DFT results

[revPBE] orthorhombic Cr7C3: spin moment of Cr = 0.00 μB
[r2SCANh] Fe2MnSi in Fm-3m: lattice constant a = 5.754 Å [observed: a = 5.663 Å (L21, 298 K)]
[rev-vdW-DF2] cubic Laves phase LaPt2: net magnetic moment = 0.00 μB per atom
[RPBE] full-Heusler Ru2TiSi: lattice constant a = 6.029 Å [observed: a = 5.96 Å (L2_1, powder, XRD Rietveld refinement)]
[rev-vdW-DF2] BaMn2P2 in I4/mmm: theoretical band gap = 0.00 eV
[revPBE] WCl4 in C2/m: formation energy = -0.81 eV per atom [observed: formation enthalpy -443.1 kJ/mol (298 K)]
[optB88-vdW] rhombohedral perovskite LaAlO3: bulk modulus = 192 GPa [observed: bulk modulus 177 GPa (rhombohedral perovskite, XRD)]
[r2SCAN+D4] K2Cd(CN)4 in Fd-3m: elastic constant C33 = 22.9 GPa, elastic constant C44 = 2.3 GPa, elastic constant C66 = 2.3 GPa
[HSEsol] half-Heusler TiCoSn: spin moment of Ti = 0.15 μB, spin moment of Co = 1.72 μB
[HSEsol] monoclinic LaNbO4: static dielectric constant = 21.6 [observed: static permittivity 20 (ceramic, at microwave frequency)]
[MS2] cubic perovskite BaIrO3: formation energy = -1.54 eV per atom
[BEEF-vdW] C15 YFe2 in Fd-3m: volume = 16.6 Å³ per atom
[revPBE+D3] Heusler Ni2HfSn: lattice constant a = 6.194 Å [observed: a = 6.24 Å (diffraction)]
[BEEF-vdW] NaB3O5 in P21/c: theoretical band gap = 5.21 eV
[HSE06+D3] gamma-Si3N4 in Fd-3m: theoretical band gap = 4.89 eV [observed: band gap 4.8 eV (cubic spinel, powder, soft X-ray absorption and emission spectroscopy)]
[PBE] Li3NiCoMnO6 in C2: spin moment of Ni = 1.49 μB, spin moment of Mn = 2.43 μB
[vdW-DF2] monoclinic TlGaSe2: lattice constant a = 11.318 Å, lattice constant b = 11.287 Å, lattice constant c = 16.355 Å, cell angle β = 100.34 degrees [observed: a = 10.772, b = 10.771, c = 15.636 Å (monoclinic layered, literature crystal structure, on the paper's own axes)]
[SCAN] SrMn2As2 in P-3m1: spin moment of Mn = 4.01 μB [observed: ordered moment 3.6 μB (trigonal CaAl2Si2-type, for Mn, neutron diffraction)]
[LDA] calomel (HgCl) (remark: the highest of several in any direction): LO phonon at Γ = 277 cm⁻¹
[PBEsol] pyrochlore Y2Ti2O7 in Fd-3m: bulk modulus = 200 GPa [observed: bulk modulus 170.7 GPa (single crystal, resonant ultrasound spectroscopy)]
[mTASK] VOCl in Pmmn, using the Hubbard-U-corrected r2SCAN-rVV10 structure: theoretical band gap = 1.60 eV [observed: band gap 2.0 eV]
[HSEsol] LaAl in Cmcm: volume = 25.9 Å³ per atom
[DD-r2SCANH with spin-orbit coupling] monoclinic Cu2GeS3 in Cc, structure relaxed at the r²SCAN level: theoretical band gap = 0.95 eV [observed: band gap 1.59 eV (exciton photoluminescence)]
[HSE06] LiNb3O8 in P2_1/c: theoretical least direct gap = 4.79 eV [observed: band gap 3.71 eV (powder, diffuse reflectance)]